hexagonal GdCu5 (No. 191), (0001) plane strained biaxially by +1%; PBEsol; cell volume per atom: 14.6 Å^3/atom [lab value: unstrained GdCu5 (P6/mmm): volume = 15.02 Å³/atom (diffraction)]